DFT results

* Sr3Lu2O5Te (space group #123): DFT (PBEsol) harmonic mean of the directional hole effective masses 0.678 m₀
* Sc2Mg3Ge (space group #6), keeping the Sc2Pb3Ge lattice: MGGAC calculated band gap E_g 0.00 eV
* Cu4As6N12O (space group I-43m), at 6 GPa: PBEsol+DMFT largest persistent d-electron local moment in the paramagnet 0.907 μ_B, maximum instantaneous local moment of a d shell 0.967 μ_B
* Sc4Fe7P2 (space group Pbam): DFT (PBE) a-axis lattice constant 6.615 Å, b-axis lattice constant 16.31 Å, cell parameter along the c axis 3.407 Å
* USbBi (space group #129), +1.2% (100) biaxial strain: DFT (PBEsol) mean atomic volume 27.5 Å3/atom
* Y3CoGaS7 (space group #173), ferromagnetically ordered: DFT (r2SCAN) a-axis lattice constant 9.603 Å, cell parameter along the c axis 6.153 Å, D_calc 4.189 g/cc, nearest-neighbor distance averaged over all atoms 2.428 Å [experiment: Y3CoGaS7 (P63): a = 9.547 Å (powder XRD)]
* C7H4F2Se (space group #11), at 0.5 gigapascals: r2SCAN+D3(BJ) (remark: doubtful: the cell isn't fully relaxed; without LO-TO splitting) highest optical phonon frequency at Γ 3201 cm^-1
* TaFe2 (space group #227): hybrid DFT (HSE06) elastic modulus C44 96.33 GPa, max. atomic spin moment m_s 3.098 μ_B, isotropic Poisson ratio (VRH) 0.270, polycrystalline longitudinal sound velocity 5.052 km/s, isotropic aggregate V_S 2.837 km/s, Debye temperature Θ_D from the average sound velocity 387.4 K